Calculated properties

At the PET-MAD-S 1.6 (machine-learned potential) level, W4BS (I-4m2) shows an energy of formation of 0.43 eV/atom. According to MACE-MPA-0 (machine-learned potential), HfTaMoC3 (P3m1) has a volume of 11.3 Å³/atom. According to EAM (force field), AuCu (#187) has a volume of 13.9 Å³/atom. As measured, AuCu (P4/mmm) has a volume of 14.39 Å³/atom (diffraction). According to AM05, AgMgGa2Ge2 (P3m1) has a density of states within about 0.2 eV of the Fermi level of 0.362 states/eV per atom. According to GGA-PBE, TiMo2Al (Fm-3m) has a density of states within about 0.2 eV of the Fermi level of 1.550 states/eV per atom and a mean Fermi velocity of 2.922 10⁵ m/s. At the PET-OMAD-S (machine-learned potential) level, ordered In0.625Ga0.375Te (#5) shows a shear modulus (Hill average) of 15.17 GPa and a Young's modulus (Hill average) of 37.35 GPa. According to r²SCAN, marcasite-type ruthenium diantimonide (biaxially strained by +1.5% in the (100) plane) has an energy relative to the unstrained cell of 6.616 meV/atom and a mean in-plane stress, positive in tension of 3.281 GPa. According to r2SCAN+SOC, Sr3PBi (#221) has a volume of 38.2 Å³/atom. According to PET-OMat-S (machine-learned potential), C11b niobium disilicide (#139) has a lowest optical phonon at the zone centre (negative if imaginary) of 239.2 cm⁻¹. According to GGA-PBE, ordered In0.5Ga1.5O3 (#8) has a calculated band gap of 1.36 eV. When In0.5Ga1.5O3 (alloy, monoclinic beta-Ga2O3 type (dominant), C2/m) is measured, the band gap is 4.55 eV (film). At the GGA-PBEsol level, BeSc2P2Te (P-6m2) shows a volume of 23.4 Å³/atom. According to PBE+U, RbMnP3O9 (#146) has a net moment of 0.00 μB/atom. At the GGA-PBE level, ordered Zr0.25Ti0.75N (#65) shows a lattice constant a of 6.139 Å, a lattice constant b of 8.691 Å, a lattice constant c of 3.076 Å, a density of 5.885 g/cm³ and a mean distance to the nearest neighbour of 2.147 Å. At the PW91 level, hexagonal diplatinum silicide shows a volume of 15.0 Å³/atom. As measured, Pt2Si (I4/mmm) has a volume of 15.49 Å³/atom (diffraction). According to GGA-PBE, Mg2CdZnSe4 (#99) has a density of 5.272 g/cm³, a mean distance to the nearest neighbour of 2.721 Å, a lattice constant a of 3.921 Å, a lattice constant c of 11.11 Å and a mean distance from the Se site to its first shell of neighbours of 2.771 Å. According to MACE-MPA-0 (machine-learned potential), GaAlO3 (#148) has a volume of 9.3 Å³/atom. At the PBE+D3(BJ) level, TlGaSeTe (#160) (+1.2% [1-100]/[0001] shear strain) shows an energy relative to the unstrained cell of 0.200 meV/atom and a shear stress of 0.180 GPa. According to GGA-PBE, TiSiO4 (titanium orthosilicate) (#65) (biaxially strained by -1.6% in the (010) plane) has a lowest optical phonon at the zone centre (negative if imaginary) of 147.3 cm⁻¹. At the GGA-PBE level, La2YAlO6 (#148) shows a density of 6.108 g/cm³, a mean distance to the nearest neighbour of 2.068 Å, a lattice constant a of 5.795 Å, a lattice constant c of 13.73 Å and a mean distance from the Y site to its 6 nearest neighbours of 2.234 Å. According to MACE-MPA-0 (machine-learned potential), CaCu5-type LaCo5 (#191) (+1% [1-100] uniaxial strain, lateral dimensions fixed) has an energy relative to the unstrained cell of 0.577 meV/atom and a uniaxial stress, positive in tension of 1.253 GPa. At the GGA-PBEsol level, ordered CoGe0.25Si0.75 (#146) (remark: without LO-TO splitting) shows a top optical phonon of 424 cm-1. According to LDA, Ti2N2O (Cmc21) (+0.5% uniaxial strain along [100]) has an energy relative to the unstrained cell of 0.134 meV/atom and a uniaxial stress, positive in tension of 0.535 GPa. At the LDA level, ordered WS1.5Te0.5 (#26) (uniaxial strain ∥ [100]: -3.6%) shows a hole mass (harmonic mean over directions) of 1.261 m_e. According to PET-OMAD-S (machine-learned potential), TaNbSiGe (#25) has an energy of formation of -0.34 eV/atom. According to CHGNet 0.3.0+D3(BJ) (machine-learned potential), ordered CoGe0.5Si0.5 (#4) (uniaxial strain ∥ [100]: +1%) has a volume of 11.2 Å³/atom. At the GGA-PBE level, Sr2HfRuO6 (#124) shows an energy of formation of -2.59 eV/atom. According to SevenNet-0 (machine-learned potential), Rb2SrBaBr6 (#14) (remark: without LO-TO splitting) has a top optical phonon of 131 cm-1. According to GGA-PBE, LaBiAl2O6 (#121) (biaxially strained by +0.75% in the (001) plane) has a volume of 11.2 Å³/atom. According to rSCAN, a two-dimensional crystal of MoSSe (remark: doubtful: it includes the strain energy of another functional's geometry) has an energy of formation of -0.59 eV/atom. At the GFN1-xTB (tight binding) level, a two-dimensional crystal of ordered Mo0.5W0.5S2 (both in-plane lattice constants changed by +6%) (remark: without LO-TO splitting) shows a top optical phonon of 391 cm-1. According to GGA-PBE, ordered ZnS0.5Se0.5 (#115) has a shear modulus (Hill average) of 30.02 GPa, a Young's modulus (Hill average) of 77.83 GPa, an elastic constant C11 of 112.0 GPa, an elastic constant C12 of 28.72 GPa and an elastic constant C13 of 50.83 GPa. According to r²SCAN, wurtzite gallium arsenide has a bulk modulus of 74 GPa. When GaAs (F-43m) is measured, the bulk modulus is 75.4 GPa (298 K, adiabatic).